Calculated properties

Compound & Space group & Theory & Remark & Highest zone-center phonon [cm-1] & observed \\
\hline
Ba1 Cr1 O4 Sr1 & P21/m & SevenNet-l3i5 (machine-learned potential) & without LO-TO splitting & 727 & - \\
Pb1 Sr3 Te4 & P4/mmm & PET-OMAD-S (machine-learned potential) & without LO-TO splitting & 131 & - \\
Ag2 Rh1 Zn5 & I4/mmm & DFT (PBEsol) & without LO-TO splitting & 206 & - \\
Al1 Cu1 Pd2 & I4/mmm & DFT (PBEsol) & without LO-TO splitting & 282 & - \\
Pt2 Rh1 Ti3 & P4/mmm & DFT (PBEsol) & without LO-TO splitting & 280 & - \\
SrMgPdGe2 & I-4m2 & MACE-MPA-0 (machine-learned potential) & without LO-TO splitting & 256 & - \\
InAl2BAs4 & R3m & DFT (PBEsol) & without LO-TO splitting & 619 & - \\
MnFe3PtNi3 & Imm2 & MACE-MPA-0 (machine-learned potential) & without LO-TO splitting & 255 & - \\
Ag2 Ca1 Li2 P2 & R-3m & DFT (PBEsol) & without LO-TO splitting & 390 & - \\
Pt7 Sn3 & C2/m & DFT (PBEsol) & without LO-TO splitting & 181 & - \\
Ti1 W6 & R-3 & PET-OMAD-S (machine-learned potential) & without LO-TO splitting & 266 & - \\
C1 Fe1 La1 N1 & P4/nmm & DFT (PBEsol) & without LO-TO splitting & 868 & - \\
Cu1 Ti5 & Cmmm & SevenNet-0 (machine-learned potential) & without LO-TO splitting & 174 & - \\
Co2 Ir3 W1 & C2/m & DFT (PBEsol) & without LO-TO splitting & 236 & - \\
Ba1 Sr1 Te2 & R3m & DFT (PBEsol) & without LO-TO splitting & 141 & - \\
Cu2ZrF8 & I422 & SevenNet-l3i5 (machine-learned potential) & without LO-TO splitting & 558 & - \\
Zr2Mo2C3 & R3m & DFT (PBEsol) & without LO-TO splitting & 659 & - \\
Li2 Na2 P2 Sr1 & R-3m & DFT (PBEsol) & without LO-TO splitting & 384 & - \\
Ti4 W1 & P21/m & PET-MAD-S 1.6 (machine-learned potential) & without LO-TO splitting & 271 & - \\
MgTi2Nb & P4/mmm & DFT (PBEsol) & without LO-TO splitting & 279 & - \\
Au1 Ba2 Sr6 & Fm-3m & DFT (PBEsol) & without LO-TO splitting & 122 & - \\
Cr1 Ir5 & Amm2 & DFT (PBEsol) & without LO-TO splitting & 267 & - \\
Cd1 Cl6 Rb2 Sn1 & R-3 & SevenNet-l3i5 (machine-learned potential) & without LO-TO splitting & 252 & - \\
Y2S2Se & Immm & DFT (PBEsol) & without LO-TO splitting & 305 & - \\
AgSn2Sb & R-3m & DFT (PBEsol) & without LO-TO splitting & 123 & - \\
Rb2 Se5 & C2/m & DFT (PBEsol) & without LO-TO splitting & 247 & - \\
Al1 Au2 La2 & P4/mbm & SevenNet-l3i5 (machine-learned potential) & doubtful: it relaxed to a cell whose proportions differ from the given one's by over 8%; without LO-TO splitting & 127 & - \\
Co1 Cu3 Ti4 & I4mm & PET-OMat-S (machine-learned potential) & without LO-TO splitting & 301 & - \\
Mo3 Ru4 W1 & P-6m2 & DFT (PBEsol) & without LO-TO splitting & 230 & - \\
Cl1 Hf1 S2 Tl1 & P21/m & DFT (PBEsol) & without LO-TO splitting & 328 & - \\
HfVO4 & Pmmm & MACE-MPA-0 (machine-learned potential) & without LO-TO splitting & 807 & - \\
strontium monofluorophosphate & P21/c & DFT (PBEsol) & without LO-TO splitting & 1171 & highest zone-centre phonon 1192 cm⁻¹ (powder, ATR infrared spectroscopy) \\